DFT results

triclinic Tl2ReTcS4 (P1, no. 1) was studied in r2SCAN+rVV10, where its formation energy per atom equals -0.60 eV/atom.
Within DFT (r2SCAN), a (30-32) slab of hexagonal Ba3AgHgSb3 (P-6, no. 174) is found to have a surface energy per unit area of 0.53 J/m².
A (110) slab of orthorhombic BaThO3 (Pnma, no. 62) was studied in DFT (r2SCAN), where its surface energy per unit area equals 0.85 J/m².
cubic TaC was studied in r2SCAN+rVV10, where its mean atomic volume equals 11.1 Å³/atom. When it is measured, the volume is 11.04 Å³/atom (diffraction).
fergusonite LaNbO4 (temperature: 600) was studied in DFT (r2SCAN), where its maximum directional lattice thermal conductivity at 600 K from the Boltzmann transport equation with r2SCAN equals 1.92 W/m·K, its average lattice thermal conductivity κL at 600 K without isotope scattering (Boltzmann transport equation, r2SCAN) equals 1.73 W/m·K, its relative weight of four-phonon processes in the scattering of heat-conducting phonons at 600 K (r2SCAN Boltzmann transport) equals 30.0 %, its Λ at κ_cum/κL = 0.5 (r2SCAN phonon BTE, 600 K) equals 1.8 nm, its κph,a (600 K, r2SCAN BTE) equals 1.82 W/m·K and its b-axis lattice thermal conductivity at 600 K from the Boltzmann transport equation with r2SCAN equals 1.50 W/m·K.
Within DFT-PBEsol, the (101) surface of La5Ge3N (P4/ncc) is found to have a surface energy per unit area of 0.96 J/m².
Zr2TiN4 (Pnma) was studied in HSE06, of the electrons alone, at long wavelengths, where its birefringence Δn equals 0.205 and its refr. index equals 3.088.
Within DFT (r2SCAN), cubic Ca3BSb (Pm-3m, no. 221) is found to have a maximum on-site magnetic moment of 0.73 Bohr magnetons, a μ0M of 0.00 T, a spin polarization ratio at the Fermi energy (absolute value) of 0.00 % and an energy by which FM order is favored over the best competing order of -36 meV per magnetic atom.
orthorhombic Ca2V2O7 (Ima2, no. 46) was studied in DFT (r2SCAN), where its ε∞ equals 5.31, its frequency of the softest optical mode at the Brillouin-zone center equals 55 cm⁻¹, its highest phonon frequency at Γ with the non-analytical term correction equals 916 cm⁻¹ and its mean polar phonon frequency equals 86 cm⁻¹.
Within perturbation theory (r2SCAN), CdZn3BiSb7 (P21) (temperature: 600, bands: hse06, carriers: electrons, doping: 19) is found to have an electronic contribution to the dielectric constant as entered in AMSET of 13.5.
A (001) slab of tetragonal BaLaPd2O4 (P4/mmm, no. 123) was studied in DFT (r2SCAN), where its surface energy per unit area equals 0.82 J/m².
TmH2 (Fm-3m) was studied in DFT-PBEsol (remark: 4f levels left out), where its calculated band gap equals 0.00 eV.